With PBEsol+D3(BJ), we obtain for SiP (R-3m) (at 1.5 GPa) a mean atomic volume of 18.2 Å³ per atom. When SiP (Cmc21) at ambient pressure is measured, the volume is 20.64 Å³/atom (293 K, diffraction). With DFT-r2SCAN, we obtain for Ge<sub>2</sub>N<sub>2</sub>O (Cc) a mean atomic volume of 13.3 Å³ per atom. In experiments on Ge2N2O (Cmc21), the volume is 13.68 Å³/atom (diffraction). With DFT-PBEsol, we obtain for HfMoB<sub>4</sub> (Immm) a mean atomic volume of 9.1 Å³ per atom. Calculations on Cs<sub>2</sub>NiF<sub>6</sub> (cesium hexafluoronickelate(IV)) (Fm-3m) with PET-OMat-S (machine-learned potential) yield a mean atomic volume of 20.6 Å³ per atom.